DFT results

crystal  space group  system  method  cell volume per atom [Å³/atom]  lab value
sinoite (Si2N2O)  -  (001) in-plane biaxial strain of +1.5%  PBEsol  12.3  unstrained Si2N2O (Cmc21): volume = 11.70 Å³/atom (diffraction)
K2SeS  P63mc, hexagonal  -  optPBE-vdW  32.4  -
Cu2ZnSnSe4  I-42m, tetragonal  uniaxial [110] strain of -2.4%  GAM  25.2  unstrained Cu2ZnSnSe4 (I-42m): volume = 22.93 Å³/atom (diffraction)
ZrNi4Ag  F-43m, cubic  -  EAM (force field)  13.3  -
BaSrMgB2O6  Cm  -  PBEsol  11.8  -
NbW3Si8  Pmmm, orthorhombic  -  HSE06  13.6  -
MgGe2O5  Cmcm, orthorhombic  -  PET-OMat-S+D3(BJ) (machine-learned potential)  10.9  -
PbCdSn2Te3Se  Pmmm  -  LDA  28.7  -
KAgAlF6  C2, monoclinic  -  HSE06  16.2  -
LaCuSi  P63/mmc  -  PBEsol  20.7  volume = 21.41 Å³/atom (diffraction)
Pb5Si2C  Cmm2, orthorhombic  -  rSCAN  27.3  -
EuNiGe3  I4mm, tetragonal  -  HSE06  18.5  -
KBaSeCl  P4/mmm, tetragonal  -  rMS-RPBEl  36.7  -
CaMgS2O8  R-3, rhombohedral  -  PBEsol  11.1  -
Mg5Se2Te3  I-4m2, tetragonal  -  PBEsol  30.3  -
rock-salt ScN  Fm-3m  +1.5% biaxial strain in the (110) plane  LAK  12.0  unstrained ScN (Fm-3m): volume = 10.94 Å³/atom (diffraction)
Sr2N2Cl  C2/c, monoclinic  -  PBEsol  19.2  -
Ga2S3  Imm2  -  PET-MAD-S 1.6 (machine-learned potential)  21.9  Ga2S3 (Cc): volume = 21.34 Å³/atom (294 K, diffraction)
Ba5Se4Te  Immm, orthorhombic  -  PBEsol  36.4  -
Zn4SSe3  P3m1, trigonal  P = 6 GPa  HSE06  20.7  -
TiIrCu  Cmcm, orthorhombic  P = 5 GPa  PET-OMAD-S (machine-learned potential)  13.4  -
Cd3PBr2Cl  Pm  -  PBEsol  32.1  -
Y2Ga2Se  C2/m, monoclinic  -  HISS  22.2  -
CaFe2Si2  I4/mmm, tetragonal  uniaxial [100] strain of +1%  SCAN+rVV10  15.3  -